Simulation summary

TiSiC2 (R3m), -0.75% biaxial strain in the (0001) plane by DFT-PBEsol => elastic stiffness constant C33 386.6 GPa, elastic stiffness constant C44 16.41 GPa, energy relative to the unstrained structure 1.770 meV atom⁻¹, ⟨σ∥⟩ (tension positive) -3.147 GPa, Voigt-Reuss-Hill Poisson ratio ν_VRH 0.365
ordered NiGe0.25Si0.75 (R3, rhombohedral) by DFT-PBEsol => elastic stiffness constant C33 261.2 GPa, elastic stiffness constant C44 36.23 GPa, Voigt-Reuss-Hill Poisson ratio ν_VRH 0.381, polycrystalline longitudinal sound velocity 5.936 km/s, polycrystalline transverse sound velocity 2.600 km/s, Debye temperature from elastic constants 386.8 K
CdZnSSe (P3m1, trigonal) by DFT (LDA) => elastic stiffness constant C33 131.9 GPa, elastic stiffness constant C44 19.66 GPa, Voigt-Reuss-Hill Poisson ratio ν_VRH 0.346, polycrystalline longitudinal sound velocity 4.280 km/s, polycrystalline transverse sound velocity 2.078 km/s, Debye temperature from elastic constants 246.3 K
ordered In0.5Ga0.5N (R3m, rhombohedral), uniaxially strained by -0.5% along [0001] by DFT-PBEsol => elastic stiffness constant C33 319.2 GPa, elastic stiffness constant C44 59.34 GPa, energy relative to the unstrained structure 0.354 meV atom⁻¹, uniaxial tensile stress (negative in compression) -1.385 GPa, Voigt-Reuss-Hill Poisson ratio ν_VRH 0.307, polycrystalline longitudinal sound velocity 6.147 km/s
RhAl (P63/mmc) by DFT-PBEsol => elastic stiffness constant C33 361.5 GPa, elastic stiffness constant C44 61.47 GPa, intraband plasma frequency ωp (isotropic average) 6.634 eV, intraband plasma frequency ωp (E ∥ ab) 5.940 eV, intraband plasma energy for polarisation parallel to the c axis 7.841 eV, (ρλ)_avg over directions 7.447 10⁻¹⁶ Ω m²
2H-silicon carbide (P63mc, hexagonal), +1.5% equibiaxial strain in (0001) by DFT-PBEsol => elastic stiffness constant C33 517.4 GPa, elastic stiffness constant C44 149.9 GPa, energy relative to the unstrained structure 8.269 meV atom⁻¹, ⟨σ∥⟩ (tension positive) 8.491 GPa, Voigt-Reuss-Hill Poisson ratio ν_VRH 0.153, polycrystalline longitudinal sound velocity 11.84 km/s; vs expt.: unstrained SiC (phase not stated): longitudinal speed of sound 13.06 km/s (approximate); unstrained SiC (α, P63mc): Poisson's ratio 0.19 (ceramic)
ScInAlN3 (P3m1, trigonal) by DFT-PBEsol => elastic stiffness constant C33 438.9 GPa, elastic stiffness constant C44 111.8 GPa, Voigt-Reuss-Hill Poisson ratio ν_VRH 0.251, polycrystalline longitudinal sound velocity 8.032 km/s, polycrystalline transverse sound velocity 4.633 km/s, Debye temperature from elastic constants 695.6 K
TaNbC (P-3m1, trigonal), 2/2 superlattice by DFT-r2SCAN => elastic stiffness constant C33 487.9 GPa, elastic stiffness constant C44 113.1 GPa, intraband plasma frequency ωp (isotropic average) 3.465 eV, intraband plasma frequency ωp (E ∥ ab) 3.411 eV, intraband plasma energy for polarisation parallel to the c axis 3.571 eV, (ρλ)_avg over directions 23.56 10⁻¹⁶ Ω m²
Pb2ZnSe2Te (I4/mmm) by DFT-PBEsol => elastic stiffness constant C33 115.5 GPa, elastic stiffness constant C44 7.27 GPa, Voigt-Reuss-Hill Poisson ratio ν_VRH 0.327
wurtzite magnesium sulfide (P63mc, hexagonal) by WC => elastic stiffness constant C33 67.41 GPa, elastic stiffness constant C44 17.79 GPa, Voigt-Reuss-Hill Poisson ratio ν_VRH 0.366, polycrystalline longitudinal sound velocity 6.168 km/s, polycrystalline transverse sound velocity 2.837 km/s, Debye temperature from elastic constants 334.3 K
Ti2CuAl (P4/mmm, tetragonal) by DFT-PBEsol => elastic stiffness constant C33 182.8 GPa, elastic stiffness constant C44 106.4 GPa, intraband plasma frequency ωp (isotropic average) 3.772 eV, intraband plasma frequency ωp (E ∥ ab) 4.092 eV, intraband plasma energy for polarisation parallel to the c axis 3.032 eV, (ρλ)_avg over directions 11.88 10⁻¹⁶ Ω m²
Hf2TiC2N (P3m1) by DFT-r2SCAN => elastic stiffness constant C33 517.5 GPa, elastic stiffness constant C44 194.5 GPa, intraband plasma frequency ωp (isotropic average) 4.987 eV, intraband plasma frequency ωp (E ∥ ab) 5.388 eV, intraband plasma energy for polarisation parallel to the c axis 4.067 eV, (ρλ)_avg over directions 14.88 10⁻¹⁶ Ω m²
ZrTiHf2N4 (I-4m2, tetragonal) by DFT-PBEsol => elastic stiffness constant C33 597.8 GPa, elastic stiffness constant C44 131.8 GPa, Voigt-Reuss-Hill Poisson ratio ν_VRH 0.246, polycrystalline longitudinal sound velocity 6.988 km/s, polycrystalline transverse sound velocity 4.057 km/s, Debye temperature from elastic constants 601.5 K
SrGaSnH (P3m1, trigonal) by DFT-PBEsol => elastic stiffness constant C33 53.46 GPa, elastic stiffness constant C44 32.76 GPa, Voigt-Reuss-Hill Poisson ratio ν_VRH 0.195, polycrystalline longitudinal sound velocity 4.062 km/s, polycrystalline transverse sound velocity 2.501 km/s, Debye temperature from elastic constants 296.7 K
ZrWAl6 (P4/mmm) by DFT-r2SCAN => elastic stiffness constant C33 272.2 GPa, elastic stiffness constant C44 110.2 GPa, Voigt-Reuss-Hill Poisson ratio ν_VRH 0.194, polycrystalline longitudinal sound velocity 6.849 km/s, polycrystalline transverse sound velocity 4.219 km/s, Debye temperature from elastic constants 549.9 K
HfMo3N4 (P-6m2, hexagonal) by DFT-r2SCAN => elastic stiffness constant C33 541.8 GPa, elastic stiffness constant C44 111.8 GPa, Voigt-Reuss-Hill Poisson ratio ν_VRH 0.307, polycrystalline longitudinal sound velocity 7.085 km/s, polycrystalline transverse sound velocity 3.740 km/s, Debye temperature from elastic constants 570.0 K
brucite MgH2O2 (P-3m1) by PBE+D3(BJ) => elastic stiffness constant C33 78.46 GPa, elastic stiffness constant C44 29.84 GPa, Voigt-Reuss-Hill Poisson ratio ν_VRH 0.198; vs expt.: C33 46.3 GPa (brucite, trigonal, single crystal, 300 K, Brillouin scattering), C44 21.7 GPa (brucite, trigonal, single crystal, 300 K, Brillouin scattering)
boron nitride (BN) (P-6m2, hexagonal), external pressure of 3 GPa by rev-vdW-DF2 => elastic stiffness constant C33 65.47 GPa, elastic stiffness constant C44 9.91 GPa, Voigt-Reuss-Hill Poisson ratio ν_VRH 0.232; vs expt.: BN (cubic, F-43m) at ambient pressure: Poisson's ratio 0.12
HfTa3Al2C2 (P3m1) by DFT-PBEsol => elastic stiffness constant C33 322.7 GPa, elastic stiffness constant C44 149.4 GPa, Voigt-Reuss-Hill Poisson ratio ν_VRH 0.225, polycrystalline longitudinal sound velocity 5.636 km/s, polycrystalline transverse sound velocity 3.358 km/s, Debye temperature from elastic constants 453.3 K
Hf2RuC (P63/mmc) by DFT-PBEsol => elastic stiffness constant C33 388.8 GPa, elastic stiffness constant C44 71.30 GPa, Voigt-Reuss-Hill Poisson ratio ν_VRH 0.297, polycrystalline longitudinal sound velocity 4.993 km/s, polycrystalline transverse sound velocity 2.684 km/s, Debye temperature from elastic constants 363.6 K
Hf3AlB8 (P6/mmm) by DFT-PBEsol => elastic stiffness constant C33 431.6 GPa, elastic stiffness constant C44 211.4 GPa, Γ-point frequency of the computational cell's topmost phonon branch 892.6 1/cm, ΔE_mix vs. P6/mmm HfB2 and P6/mmm AlB2 55.60 meV atom⁻¹, Voigt-Reuss-Hill Poisson ratio ν_VRH 0.167, polycrystalline longitudinal sound velocity 7.483 km/s
TiWN (I41md) by DFT-PBEsol => elastic stiffness constant C33 352.6 GPa, elastic stiffness constant C44 114.0 GPa, intraband plasma frequency ωp (isotropic average) 3.582 eV, intraband plasma frequency ωp (E ∥ ab) 3.798 eV, intraband plasma energy for polarisation parallel to the c axis 3.104 eV, (ρλ)_avg over directions 12.86 10⁻¹⁶ Ω m²
PbFCl-type BaFCl, external pressure of 6 GPa by DFT-PBEsol => elastic stiffness constant C33 102.2 GPa, elastic stiffness constant C44 23.31 GPa, Voigt-Reuss-Hill Poisson ratio ν_VRH 0.350, polycrystalline longitudinal sound velocity 4.617 km/s, polycrystalline transverse sound velocity 2.218 km/s, Debye temperature from elastic constants 270.8 K; vs expt.: BaFCl (P4/nmm) at ambient pressure: C33 65.6 GPa (sound velocities), C44 20.4 GPa (sound velocities)
AlB2-type hafnium diboride by DFT-PBEsol => elastic stiffness constant C33 475.9 GPa, elastic stiffness constant C44 276.5 GPa, Voigt-Reuss-Hill Poisson ratio ν_VRH 0.135, polycrystalline longitudinal sound velocity 7.293 km/s, polycrystalline transverse sound velocity 4.736 km/s, Debye temperature from elastic constants 723.8 K; vs expt.: Poisson's ratio 0.12 (298 K), Debye temperature 499 K (calorimetric, low temperature, acoustic modes only convention, low-temperature heat capacity)